Measurements on unstrained LaCoO3 (R-3c) find a band gap of 0.3 eV (at an unstated temperature, by optical conductivity). According to MS2, rhombohedral perovskite LaCoO3 ((0001) in-plane biaxial strain of +1%) has a theoretical band gap of 1.04 eV.
According to revTPSS, Cu2GaAlO4 [P-3m1] (+0.8% biaxial strain in the (0001) plane) has a volume of 10.7 Å³/atom.
In experiments on HfO2 (amorphous), the band gap is 5.7 eV (electron energy loss spectroscopy). At the optB88-vdW level, HfO2 [Pca21] shows a theoretical band gap of 4.38 eV.
At the rigid-ion Morse (force field) level, SnSi3O8 [Immm] shows a volume of 9.3 Å³/atom.
At the DFT-PBEsol level, orthorhombic FeCoPtAu5 [Pmm2, #25] shows a net moment of 0.63 μB/atom.
At the GAM level, FeVAs2O8F2 [P-1] shows a largest spin moment on one atom of 4.084 μB.
At the DFT-r2SCAN level, orthorhombic Bi2WO6 [Aea2, #41] (-4.5% (001) biaxial strain, out-of-plane dimension fixed) (remark: doubtful) shows a mean electron mass of 1.60 m_e.
According to DFT-PBEsol, Li4MnVP3O12 [P1] has an energy of formation of -2.26 eV/atom.
According to DFT-HSE06, Heusler MnCo2Sb has a net moment of 1.52 μB/atom.
Experiment gives SnO2 (P42/mnm) a band gap of 3.6 eV (tetragonal). According to DD-PBE0, rutile SnO2 [P42/mnm] has a theoretical band gap of 3.18 eV.
At the DFT (LDA) level, tetragonal ordered SrTe0.25Se0.75 [I4/mmm, #139] (remark: doubtful: it includes the strain energy of another functional's geometry) shows an energy relative to the P4/mmm order of 2.307 meV/atom.
At the MS-B86bl level, PbHgSSe [P3m1] shows a theoretical smallest direct gap of 0.775 eV.
According to HSE06+D3, HT-CuCN (at the lattice parameters of AgCN) (remark: doubtful: it relaxed to a cell whose proportions differ from the given one's by over 8%) has a mean electron mass of 0.80 m_e.
At the DFT-r2SCAN level, orthorhombic RhPS [Pmn2_1, #31] shows a transverse speed of sound in a polycrystal of 4.074 km/s and an elastic Debye temperature of 540.0 K.
At the SevenNet-l3i5 (machine-learned potential) level, hexagonal CoCu7 [P-6m2, #187] (remark: without LO-TO splitting) shows a top optical phonon of 273 cm-1.
At the DFT-PBEsol level, orthorhombic MnNi5Cu6 [Immm, #71] (under 3 GPa) shows a theoretical band gap of 0.00 eV.